Simulation summary

With DFT-r2SCAN, we obtain for the Au-In-Ga compound Au₅InGa (P4/mmm, no. 123) a mean ε2 over 800–2500 nm (interband only, no Drude term) of 28. With DFT-r2SCAN, we obtain for Ca2RhSnGe (C2/m) a 4s orbital population per Ge atom (occupied states) of 1.6, a Ge 4s-band center vs. EF (occupied states) of -8.24 eV, a 4p orbital population per Ge atom (occupied states) of 3.6 and a Ge 4p-band center vs. EF (occupied states) of -2.02 eV. With DFT-HSE06, we obtain for Rb2K3US6 (C2/m) a largest absolute integrated magnetization in any U atomic sphere of 0.27 Bohr magnetons and a largest absolute integrated magnetization in any S atomic sphere of 0.24 Bohr magnetons. Calculations on the lithium cobalt rhodium oxide Li₂CoRh₂O₆ (C2/m, no. 12) with DFT-HSE06 yield a calculated energy band gap of 1.7 eV. Calculations on K₃Eu(PO₄)₂ (P2₁/m, no. 11) with DFT-r2SCAN yield a cell volume per atom of 14 Å³/atom. In the lab, K3Eu(PO4)2 (P21/m) shows a volume of 14.08 Å³/atom (diffraction). Calculations on VO₂Te (C2/m, no. 12) with r2SCAN+U yield an interband contribution to ε2 at 3 eV of 2.4 and an interband contribution to ε2 at 5 eV of 4.5. With r2SCAN+rVV10, we obtain for Ag₃Ru(NH₃)₆(CN)₆·2H₂O (P1̄, no. 2) a Bader volume averaged over Ag sites of 24.0 Å^3, a Bader volume averaged over Ru sites of 12.9 Å^3, a Bader volume averaged over C sites of 12.9 Å^3, a Bader volume averaged over O sites of 18.0 Å^3, a Bader volume averaged over N sites of 16.8 Å^3 and a Bader volume averaged over H sites of 3.0 Å^3. Calculations on the Mg-Au-Ga compound Mg₅Au₄Ga₄ (I4/m, no. 87) with DFT-r2SCAN yield a mass density of 8.17 g/cc. With DFT-r2SCAN, we obtain for the iridium germanide IrGe₂ (Cmce, no. 64) a mean ε2 over 800–2500 nm (interband only, no Drude term) of 23. With DFT-r2SCAN, we obtain for RbLi2P (Pmmn) a dNN(Li–P) of 2.53 Å and a dNN(Rb–Li) of 3.35 Å. Calculations on ordered K₀.₅Na₀.₅NpBr₄ (P1̄, no. 2) with r2SCAN+rVV10 yield a magnetic moment of 0.7 μ_B/atom. With r2SCAN+rVV10 shifted to the HSE06 gap, we obtain for SbS₂ (C2/m, no. 12) a calculated absorption edge offset above Eg of 0.38 eV, a direct absorption onset at α = 10 μm⁻¹ of 2.40 eV, a direct absorption coefficient at 589 nm of 1.3 per μm and an ideal PCE at 0.5 μm absorber thickness (direct transitions only) of 16.1 %. Calculations on Ca2MgAu3Ge4 (P-4m2) with DFT-r2SCAN yield a mean ε2 over 800–2500 nm (interband only, no Drude term) of 31. With DFT-r2SCAN, we obtain for SrIrAs2 (R-3m) a reflectance at a wavelength of 450 nm of 35 %, a reflectance at a wavelength of 550 nm of 37 %, a reflectance at a wavelength of 633 nm of 36 % and a reflectance at a wavelength of 650 nm of 35 %. Calculations on LaRhGeO (P4/nmm) with DFT-r2SCAN yield a Bader volume averaged over La sites of 19.9 Å^3, a Bader volume averaged over Rh sites of 19.8 Å^3, a Bader volume averaged over Ge sites of 20.8 Å^3 and a Bader volume averaged over O sites of 13.6 Å^3. Calculations on Sc₆Zn₂CN (Fm3̄m, no. 225) with DFT-r2SCAN yield an interband contribution to ε2 at 0.5 eV of 18, an interband contribution to ε2 at 0.75 eV of 15, an interband contribution to ε2 at 1 eV of 14, an interband contribution to ε2 at 1.25 eV of 13, an interband contribution to ε2 at 1.5 eV of 11 and an interband contribution to ε2 at 2 eV of 19. Calculations on Y2Sc2Sn2N (I4/mmm) with DFT-r2SCAN yield a 5p orbital population per Sn atom (occupied states) of 3.3, a Sn 5p-band center vs. EF (occupied states) of -2.29 eV, a 2p orbital population per N atom (occupied states) of 4.2 and a N 2p-band center vs. EF (occupied states) of -4.22 eV. With DFT-HSE06, we obtain for BaLa4Cu4FeO13 (P4/m) a largest absolute integrated magnetization in any Fe atomic sphere of 3.92 Bohr magnetons and a largest absolute integrated magnetization in any Cu atomic sphere of 0.66 Bohr magnetons. With DFT-r2SCAN, we obtain for K4TeO5 (I4) a dNN(Te–O) of 1.86 Å and a dNN(K–O) of 2.61 Å. Calculations on CoMnAsO₆ (C2/c, no. 15) with r2SCAN+U shifted to the HSE06 gap yield a zero-frequency electronic refractive index of 2.51, a high-frequency dielectric constant ε∞ of 6.30, an index of refraction at 589 nm of 3.15, a Δn (long-wavelength limit) of 0.164, a birefringence value (Δn) at λ = 589 nm of 1.020 and a direct absorption onset at α = 1 μm⁻¹ of 2.16 eV. Calculations on Y6InAs2Te3 (C2/m) with r2SCAN+rVV10 yield an ε′(633 nm) of 3.7 and an imaginary part of the relative permittivity at 633 nm of 6.7. With DFT-r2SCAN, we obtain for the Sc-Pd-Zn compound ScPd₂Zn (Fm3̄m, no. 225) an ε′(633 nm) of -1.9 and an imaginary part of the relative permittivity at 633 nm of 7.3. Calculations on the vanadium selenide V₇Se₁₂ (C2/m, no. 12) with r2SCAN+rVV10 yield a DOS at EF of 0.30 per eV per atom. With DFT-r2SCAN, we obtain for the Ba-Ag-Au compound Ba₃AgAu (Pnma, no. 62) an electronic density of states N(EF) with SO coupling of 0.76 per eV per atom. With DFT-r2SCAN, we obtain for RbRuTeO6 (P312) a cell volume per atom of 17 Å³/atom. With DFT-r2SCAN, we obtain for BaBeF4 (Pnma) an average QTAIM charge of Ba of 1.77 e, an average QTAIM charge of Be of 1.78 e and an average QTAIM charge of F of -0.89 e. Calculations on the thallium hafnium oxide Tl₂HfO₃ (P2₁/m, no. 11) with r2SCAN+rVV10 yield an electron effective mass of 0.30 m₀. With r2SCAN + spin-orbit coupling, we obtain for Mg2VPd9 (P4/mmm) a magnetocrystalline anisotropy K of -0.032 MJ/m³ and a magnetic anisotropy energy (MAE) of -0.036 meV per magnetic atom. Calculations on KZr2Se6 (Immm) with r2SCAN+rVV10 yield a plasma frequency ωp of 4.42 eV, a Fermi-surface rms average of vF of 15.8 ×10⁵ m/s, a bulk resistivity × electron mean free path of 40.3 ×10⁻¹⁶ Ω m², a minimum plasma frequency of 0.13 eV, an ωp,max of 7.65 eV and a resistivity × MFP along the best axis of 13.5 ×10⁻¹⁶ Ω m². Calculations on the Mn-Pt compound MnPt₃ (P6₃/mmc, no. 194) with DFT-r2SCAN yield a volume dependence of the magnetic moment, ∂ln m/∂ln V of 0.54 and a bulk modulus −V(∂P/∂V) of 218 GPa. Calculations on Y₂Ru₄Ge₃P (P4mm, no. 99) with DFT-r2SCAN yield a 4p orbital population per Ge atom (occupied states) of 2.8, a Ge 4p-band center vs. EF (occupied states) of -3.72 eV, a 3p orbital population per P atom (occupied states) of 3.4 and a P 3p-band center vs. EF (occupied states) of -4.98 eV. Calculations on ordered Sr₀.₅Ca₀.₅AgSb (P3̄m1, no. 164) with r2SCAN+rVV10 yield a Sb NQCC (absolute value) of 160 MHz and a highest pure quadrupole resonance frequency of antimony of 48.0 MHz.